DFT results

Q: What does DFT-LDA give for wurtzite GaP in P63mc (-0.8% uniaxial strain along [11-20])?
A: The computed lowest direct band-gap energy E<sub>dir</sub> is 1.283 eV.
In the lab, GaP (wurtzite, P63mc) shows a band gap of 2.13 eV (nanostructure, 4 K).

Task: estimate the DFT-LDA result for C<sub>5</sub>Ta<sub>6</sub> in C2/m, monoclinic (biaxially strained by +2% in the (001) plane).
Answer: atomic volume 12.0 Å3/atom

Task: estimate the PBEsol+D3 result for Zn2Cd2STe3 in C2.
Answer: CBM effective mass 0.09 m₀

Q: What does PET-OMAD-S (machine-learned potential) give for O<sub>3</sub>SiZn in R32, rhombohedral?
A: The softest optical mode frequency at q = 0 (negative if unstable) is 82.28 cm^-1, the average lattice thermal conductivity at 300 K is 5.663 W/m·K, the κ<sub>L</sub> perpendicular to c at 300 K is 4.782 W/m·K, the c-axis phonon thermal conductivity κ<sub>ph</sub> at T = 300 K is 7.425 W/m·K and the average κ<sub>L</sub> at 300 K (isotopically pure) is 5.730 W/m·K.

Q: What does DFT (r2SCAN) give for AuLa<sub>2</sub>Rh in R3m, rhombohedral?
A: The atomic volume is 27.9 Å3/atom.

Task: estimate the DFT (r2SCAN) result for CrIr<sub>3</sub> in Pm-3m, cubic (remark: without LO-TO splitting).
Answer: top zone-centre optical mode 196 cm^-1

Q: What does hybrid DFT (HSE06) give for SrAl2TiO6 in R-3 (remark: doubtful: it includes the strain energy of another functional's geometry)?
A: The formation energy is -3.15 eV/atom.

Task: estimate the DFT-LDA result for Pt<sub>2</sub>SSe<sub>5</sub>Ta in P3m1, trigonal ((0001) in-plane biaxial strain of +1.6%, no out-of-plane cell relaxation).
Answer: D(E) averaged from about 0.2 eV below to about 0.2 eV above E<sub>F</sub> 0.285 states/eV per atom

Q: What does DFT (PBEsol) give for ordered GeS<sub>0.4</sub>Te<sub>0.6</sub> in Cm, monoclinic (remark: without LO-TO splitting)?
A: The top zone-centre optical mode is 249 cm^-1.

Task: estimate the DFT (r2SCAN) result for Br2Cl4Fr2NaSc in I4/mmm, tetragonal.
Answer: crystal density 4.292 g/cm3, average distance from each atom to its closest neighbor 2.818 Å, lattice parameter a 7.533 Å, length of lattice vector c 11.12 Å and avg. NN distance at the Na site (6 neighbors) 2.851 Å

Task: estimate the DFT (r2SCAN) result for GdCuMnGe2 in I-4m2 (-3.6% biaxial strain in the (100) plane, other dimensions held) (remark: without LO-TO splitting).
Answer: top zone-centre optical mode 295 cm^-1

Q: What does r2SCAN+D3(BJ) give for LiNbO<sub>3</sub> in P-1, triclinic?
A: The frequency of the highest optical mode at Γ in the computed cell is 790.3 cm^-1.

Q: What does rMS-RPBEl give for BaMoO<sub>6</sub>Sb in P312, trigonal?
A: The atomic volume is 16.3 Å3/atom.

Task: estimate the DFT (PBEsol) result for CdCsCuSe<sub>2</sub> in Cmme, orthorhombic (remark: without LO-TO splitting).
Answer: top zone-centre optical mode 312 cm^-1

Q: What does DFT (r2SCAN) give for hcp Ru in P63/mmc?
A: The atomic volume is 13.5 Å3/atom.
Experimentally, it has a volume of 13.57 Å³/atom (diffraction).

Q: What does DFT (PBEsol) give for KLiNaP in R3m, rhombohedral?
A: The softest optical mode frequency at q = 0 (negative if unstable) is 98.94 cm^-1.